First-principles data

formula & space group & system & method & remark & result & experiment \\
\hline
Hg3Zn2S5 & Cm & - & hybrid DFT (HSE06) & - & lattice constant a 13.43 Å; lattice constant b 4.026 Å; lattice constant c 9.923 Å; density 6.336 g/cm³; mean distance to the nearest neighbour 2.414 Å; β of the conventional cell 119.3 ° & - \\
CoHfGe & Pnma & - & DFT (r2SCAN) & - & lattice constant a 6.454 Å; lattice constant b 3.891 Å; lattice constant c 7.139 Å; density 11.49 g/cm³; mean distance to the nearest neighbour 2.492 Å; shortest distance between two atoms 2.377 Å & - \\
BiLaO3 & R-3 & - & DFT (r2SCAN) & - & lattice constant a 6.318 Å; lattice constant c 14.93 Å; density 7.642 g/cm³; mean distance to the nearest neighbour 2.236 Å; shortest distance between two atoms 2.203 Å & - \\
ZnFeLa2C & P4/mmm & indium dopant on a zinc site, 1-in-6 replacement & DFT (PBEsol) & doubtful & lattice constant a 5.284 Å; lattice constant c 3.658 Å; mean distance from the doped site to its 8 nearest neighbours 3.273 Å; change in volume per atom 1.345 % & - \\
NiMo2W2 & P1 & - & DFT (r2SCAN) & - & lattice constant a 3.196 Å; lattice constant b 5.096 Å; lattice constant c 5.092 Å; density 13.74 g/cm³; mean distance to the nearest neighbour 2.648 Å; mean distance from Ni to its 14 nearest neighbours 2.862 Å & - \\
Ba3La4O9 & R3 & Lu substituting for La (site 4 of 4), 1 in 8 & hybrid DFT (HSE06) & - & lattice constant a 6.298 Å; lattice constant c 26.79 Å; mean distance from the doped site to its 6 nearest neighbours 2.252 Å; change in volume per atom -2.401 % & - \\
CoY2MgC & P4/mmm & palladium dopant on a cobalt site, with 25% palladium & DFT (r2SCAN) & - & lattice constant a 5.073 Å; lattice constant c 3.742 Å; mean distance from the doped site to its 2 nearest neighbours 1.984 Å; change in volume per atom 2.164 % & - \\
ordered CdSnAs1.5Sb0.5 & P1 & - & DFT (r2SCAN) & - & lattice constant a 6.243 Å; lattice constant b 6.278 Å; lattice constant c 7.525 Å; density 5.602 g/cm³; mean distance to the nearest neighbour 2.660 Å; mean distance from Cd to its 4 nearest neighbours 2.704 Å & - \\
cubic perovskite ZrBaO3 & - & bismuth dopant on a barium site, 1-in-8 replacement & DFT (PBEsol) & - & lattice constant a 4.179 Å; mean distance from the doped site to its 12 nearest neighbours 2.925 Å; change in volume per atom -0.100 % & - \\
Pt5Fe3 & P2/m & - & DFT (PBEsol) & - & lattice constant a 5.384 Å; lattice constant b 3.819 Å; lattice constant c 5.398 Å & - \\
Al5Ni2Zr & I4/mmm & - & DFT (r2SCAN) & - & lattice constant a 3.997 Å; lattice constant c 14.49 Å & a = 4.01 Å (tetragonal) \\
Ta3W5 & Im-3m & - & DFT (r2SCAN) & - & lattice constant a 6.418 Å & - \\
6H-FeBaO3 & P6_3/mmc & bromine dopant on an iron site (site 2 of 2), 1-in-6 replacement & DFT (PBEsol) & - & lattice constant a 5.607 Å; lattice constant c 13.72 Å; mean distance from the doped site to its 6 nearest neighbours 1.974 Å; change in volume per atom 2.374 % & - \\
ordered In0.75Ga0.25As & Pmm2 & aluminum dopant on an indium site (site 2 of 2), 1-in-12 replacement & DFT (r2SCAN) & - & lattice constant a 4.214 Å; lattice constant b 8.438 Å; lattice constant c 5.982 Å; mean distance from the doped site to its 4 nearest neighbours 2.482 Å; change in volume per atom -1.390 % & - \\
In2Y4O & P2_1/m & phosphorus dopant on an oxygen site, 1-in-4 replacement & DFT (r2SCAN) & - & lattice constant a 6.343 Å; lattice constant b 6.861 Å; lattice constant c 9.314 Å; mean distance from the doped site to its 4 nearest neighbours 2.694 Å; change in volume per atom 1.241 % & - \\
Si4CGe3 & I-42m & phosphorus dopant on a carbon site, 1-in-8 replacement & DFT (r2SCAN) & - & lattice constant a 5.287 Å; lattice constant c 10.40 Å; mean distance from the doped site to its 4 nearest neighbours 2.279 Å; change in volume per atom 1.636 % & - \\
ZnIr2Fe & P4/mmm & manganese dopant on an iridium site, 1-in-16 replacement & DFT (PBEsol) & - & lattice constant a 2.707 Å; lattice constant c 7.123 Å; mean distance from the doped site to its 12 nearest neighbours 2.638 Å; change in volume per atom -0.415 % & - \\
2H-GaCuO2 & P6_3/mmc & - & DFT (PBEsol) & - & lattice constant a 2.974 Å; lattice constant c 11.43 Å & - \\
stannite-type CoCu2GeS4 & - & zinc dopant on a copper site, 1-in-8 replacement & DFT (r2SCAN) & not the ground state & lattice constant a 5.276 Å; lattice constant c 10.49 Å; mean distance from the doped site to its 4 nearest neighbours 2.325 Å; change in volume per atom 0.624 % & - \\
ordered Ta0.625Nb0.375C & P4/mmm & lead dopant on a tantalum site (site 2 of 2), 1-in-10 replacement & DFT (r2SCAN) & - & lattice constant a 6.378 Å; lattice constant c 4.509 Å; mean distance from the doped site to its 6 nearest neighbours 2.340 Å; change in volume per atom 2.706 % & - \\
wurtzite-stannite ZnCu2GeS4 & Pmn2_1 & - & hybrid DFT (HSE06) & - & lattice constant a 7.459 Å; lattice constant b 6.545 Å; lattice constant c 6.205 Å & a = 7.509, b = 6.479, c = 6.192 Å (powder, on the paper's own axes) \\
YInS3 & Cm & - & HSE06+D3 & - & lattice constant a 6.929 Å; lattice constant b 3.998 Å; lattice constant c 9.214 Å; density 3.902 g/cm³; mean distance to the nearest neighbour 2.517 Å; mean distance from S to its nearest neighbour 2.516 Å & - \\
Sn4Ni2Ca3 & C2/m & - & DFT (r2SCAN) & - & lattice constant a 11.20 Å; lattice constant b 4.574 Å; lattice constant c 8.668 Å; density 5.524 g/cm³; mean distance to the nearest neighbour 2.725 Å; β of the conventional cell 105.2 ° & - \\
ZnTe & - & - & DFT (PBEsol) & - & lattice constant a 6.066 Å & a = 6.104 Å (300 K) \\
Fe6Co2PtNi & P4mm & Al substituting for Fe (next to 8 Fe), 3.33% Al & DFT (PBEsol) & - & lattice constant a 2.717 Å; lattice constant c 15.66 Å; mean distance from the doped site to its 8 nearest neighbours 2.475 Å; change in volume per atom 0.279 % & - \\
AlCr6P & Pm-3 & selenium dopant on a phosphorus site, 1-in-4 replacement & DFT (r2SCAN) & - & lattice constant a 4.508 Å; mean distance from the doped site to its 12 nearest neighbours 2.551 Å; change in volume per atom 1.033 % & - \\
TiAl3-type Pd3In & I4/mmm & Li substituting for In, 1 in 8 & DFT (r2SCAN) & - & lattice constant a 4.084 Å; lattice constant c 7.582 Å; mean distance from the doped site to its 12 nearest neighbours 2.789 Å; change in volume per atom -1.067 % & - \\
CdHg6Te7 & Cm & - & DFT (r2SCAN) & - & lattice constant a 8.050 Å; lattice constant b 4.646 Å; lattice constant c 26.70 Å & - \\
zircon-type VLaO4 & - & tungsten dopant on a vanadium site, with 25% tungsten & DFT (r2SCAN) & - & lattice constant a 7.484 Å; lattice constant c 6.633 Å; mean distance from the doped site to its 4 nearest neighbours 1.789 Å; change in volume per atom 1.821 % & - \\
Ga2Ni3Y & P6/mmm & - & DFT (r2SCAN) & - & lattice constant a 8.859 Å; lattice constant c 3.884 Å & a = 8.7, c = 4.115 Å (diffraction) \\
V4MoPt5 & P4/mmm & - & DFT (PBEsol) & - & lattice constant a 2.675 Å; lattice constant c 19.55 Å; density 15.13 g/cm³; mean distance to the nearest neighbour 2.675 Å; shortest distance between two atoms 2.675 Å & - \\
AuNi4S8 & F-43m & indium dopant on a gold site, 1-in-4 replacement & DFT (r2SCAN) & - & lattice constant a 9.676 Å; mean distance from the doped site to its 4 nearest neighbours 2.420 Å; change in volume per atom 1.223 % & - \\